F-Si(CH₂)-O-Si-H dimer structure at +2% strain by VASP (PBE, half hole) => O 1s chemical shift -0.89 eV, Si 2p core-level shift of the left atom 1.81 eV, Si 2p CLS (right atom) 1.12 eV
LiVSe₂ (space group #194) by r2SCAN+rVV10 (remark: the magnetic order is undecided) => net spin moment 0.0 Bohr magnetons per atom
Si:B ([B] = 10^17.1 cm⁻³) grown at 475 °C by VASP (PBEsol with hybrid band edges) (remark: in holes, at the solubility limit) => doping limit in cm⁻³ (log10) 17.70
HfOsPt₂ (space group #164) by DFT (r2SCAN) => density ρ 19.99 g/cm3, decomposition energy (negative if stable) 115 meV/atom, cohesive energy Ec 7.24 eV/atom, electronic DOS g(EF) 0.57 per eV per atom
potassium ferrate(V) (space group #42) by r2SCAN+U => density ρ 2.87 g/cm3
SrLu₄Rh₅(001) (space group #123) by DFT (PBE) => surface energy per unit area 0.7 J m⁻²
MgCoNiSi₂ (space group #129) by DFT (PBEsol) => average volume per atom 14 Å³ per atom
Th3Si2 (space group P4/mbm) by DFT (PBE) => average volume per atom 26 Å³ per atom [expt.: volume 25.50 Å³/atom (diffraction)]
CsCl-type PtAl by DFT (PBE) => net spin moment 0.0 Bohr magnetons per atom
SrAl₂SiC₃ (space group #131) by DFT (r2SCAN) => E_f -0.1 eV/atom
Sr₃Ir₄Sn₄ (space group #217) by DFT (PBE) => E_f -0.5 eV/atom
Ca₂BeH₆ (space group #225) by DFT (r2SCAN) => density ρ 1.98 g/cm3, cohesive energy Ec 2.92 eV/atom